Calculated properties

Ca8 Cl15 S1 (space group Cm) (distant dopant pair) was studied in MACE-MPA-0 (machine-learned potential) (remark: doubtful: it includes the strain energy of another functional's geometry), where its interaction energy of the pair (negative for attraction) equals 0.691 eV.
A two-dimensional crystal of ordered In₀.₅Ga₀.₅S (space group P3m1) (number of layers: 2) was studied in MACE-MPA-0+D3(BJ) (machine-learned potential), where its cleavage energy equals 0.4 J/m².
Within PET-OMat-S (machine-learned potential), Pd₅Pt₇Zn₂Al₂ intermetallic (space group I4̄2m) is found to have a shear modulus (Hill average) of 51.94 GPa, a Young's modulus (Hill average) of 142.1 GPa, a highest zone-centre vibration of the computed cell of 222.0 cm⁻¹, an energy of mixing from Pt6ZnAl and Pd6ZnAl in the P4/mmm structure of -7.661 meV/atom, a Poisson's ratio (Hill average) of 0.368 and a longitudinal speed of sound in a polycrystal of 4.154 km/s.
Within LDA, a two-dimensional crystal of nickel(II) telluride (space group R3̄m) (thickness 1 layer) is found to have a cleavage energy of 0.7 J/m².
Within rev-vdW-DF2, a sheet of BiSbSeTe2 (space group R3m) (3 layers) (remark: doubtful) is found to have an ionization potential of 5.0 eV.
NbMoN₂ (niobium molybdenum nitride) (space group P6₃/mmc) was studied in MACE-MPA-0 (machine-learned potential), where its volume equals 10 Å³ per atom.
Within PET-OMat-S (machine-learned potential), As2 Ga1 In2 P1 (space group Imm2) is found to have a longitudinal speed of sound in a polycrystal of 4.357 km/s, a transverse speed of sound in a polycrystal of 2.459 km/s and an elastic Debye temperature of 273.2 K.
Within SevenNet-0 (machine-learned potential), lanthanum aluminum germanide (space group I4₁md) is found to have a volume of 24 Å³ per atom. When it is measured, the volume is 23.23 Å³/atom (diffraction).
Within PBEsol, Va_{Si}⁰ (site 3 of 8) in Ge1 Si2 (space group Cm) (36 atoms/cell) (remark: doubtful: the moment doesn't fit the electron count, so bands are partly filled on this k-mesh) is found to have a net spin moment of the cell of 0.500 μB and a largest spin moment on one atom of 0.092 μB.
The (112̄0) surface of MgBeO₂ (magnesium beryllium oxide) (space group P3m1) (10.5 Å thick) was studied in PBEsol, where its mean distance to the nearest neighbour equals 1.680 Å, its distance between the film's outermost nuclei equals 9.308 Å and its shortest distance between two atoms equals 1.543 Å.
Bi_{Si} (site 2 of 2) in SrNbRu₂Si₂ (strontium niobium ruthenium silicide) (space group P4mm) (doped with 25% bismuth) was studied in PW91, where its density of states within about 0.4 eV of the Fermi level equals 0.594 states/eV per atom.
A sheet of HfTeS was studied in PBE (remark: doubtful: it includes the strain energy of another functional's geometry), where its energy of mixing from HfS2 and HfTe2 as such sheets equals 15.36 meV/atom.
The (11-20) surface of CdSnTe2 (space group R-3m) (6.7 Å film) was studied in optB86b-vdW (remark: doubtful: it includes the strain energy of another functional's geometry), where its surface energy equals 0.5 J/m².
Within r2SCAN+rVV10, ordered IrAl₀.₇₅Ga₀.₂₅ (space group Im3̄m) is found to have a calculated band gap of 0.0 eV.
Va_{Sb}⁰ in B1 lanthanum antimonide (32 atoms/cell) was studied in PBEsol, where its mean outward shift of the defect site's first shell of neighbours equals 0.069 Å and its largest shift of a host atom equals 0.069 Å.
Within GLLB-SC, matlockite-type BaFCl (space group P4/nmm) is found to have a mean electron effective mass of 0.58 electron masses.
Within PBE, In_{Ga} (site 1 of 4) in ordered Ga₀.₈Al₀.₂As (space group R3m) (1 out of 12) (remark: doubtful) is found to have a substitution energy of 0.3 eV.
Within RPBE, Ge2 N4 Sn1 (space group I4̄2d) (remark: doubtful) is found to have a hole mass (harmonic mean over directions) of 2.129 m_e.
Within rev-vdW-DF2, a two-dimensional crystal of ordered MoSe₁.₂₅S₀.₇₅ (space group Cm) (thickness 1 layer) is found to have a calculated smallest direct gap of 1.576 eV.
Va_{Si}⁰ (6-fold site) in NbReSi (niobium rhenium silicide) (space group P31m) (27-atom host supercell, chemical potentials taken from the elemental phases) was studied in rev-vdW-DF2 (remark: doubtful: it includes the strain energy of another functional's geometry), where its formation energy equals 1.1 eV.
Within PBE, the (0001) beta-silicon nitride surface (space group P6₃/m) (4.4 Å thick) is found to have a surface energy of 2.8 J/m². Experiment gives Si3N4 (phase not stated) a mean surface energy of 1.8 J/m² (clean powder).
A (010) film of NiTi (about 10 Å thick) was studied in LDA, where its density of states within about 0.2 eV of the Fermi level equals 1.012 states/eV per atom.
wolframite indium tantalate (space group P2/c) was studied in PET-OMAD-S (machine-learned potential), where its volume equals 12 Å³ per atom. In experiments on it, the volume is 11.98 Å³/atom (diffraction).
Within PBE+D3(BJ), a slab model of the (112̄0) surface of MgSnAs₂ (magnesium tin arsenide) (thickness: approx. 9 Å, indexing: ordered cell, substitution: Bi for outermost As) is found to have an electron affinity of 4.4 eV.
Within PET-OMat-S (machine-learned potential), the (010) surface of FeNiB2 (space group Amm2) (7.1 Å film) is found to have a surface energy of 2.9 J/m².
The (0001) surface of Mg3Au (space group P63/mmc) (4.3 Å film) was studied in PBE (remark: doubtful), where its density of states within about 0.2 eV of the Fermi level equals 0.370 states/eV per atom.
Mn₄CoIr₃Si₄ (manganese cobalt iridium silicide) (space group Pm) was studied in LDA, where its density equals 10.65 g/cm³, its mean distance to the nearest neighbour equals 2.349 Å, its lattice constant a equals 5.721 Å, its lattice constant b equals 3.741 Å, its lattice constant c equals 7.051 Å and its β of the conventional cell equals 90.31 °.
Te_{Bi} in As2 Bi1 Ga2 In1 (space group P3m1) (1 out of 4) was studied in PBEsol (remark: doubtful: it includes the strain energy of another functional's geometry), where its substitution energy equals -0.6 eV.
Within PBE, the (101) dinickel boride surface (space group I4/mcm) (8.0 Å thick) is found to have a calculated band gap of 0.0 eV. Measurements on bulk Ni2B (I4/mcm) find a band gap of 0 eV (metallic, no gap).
Within revTPSS, the (111) fluorite cadmium fluoride surface (6.2 Å thick) is found to have a calculated smallest direct gap of 3.762 eV. Measurements on bulk CdF2 (Fm-3m) find a smallest direct gap of 8.4 eV.
Mo1 S3 Te1 Ti1 (space group P3m1) was studied in rev-vdW-DF2, where its lattice constant a equals 3.297 Å and its lattice constant c equals 12.80 Å.
Within PBE, W substituting for V in rutile VO2 (space group P42/mnm) (1 in 8) is found to have a lattice constant a of 4.620 Å, a lattice constant c of 2.892 Å, a mean distance from the doped site to its 6 nearest neighbours of 1.938 Å and a change in volume per atom of 3.089 %.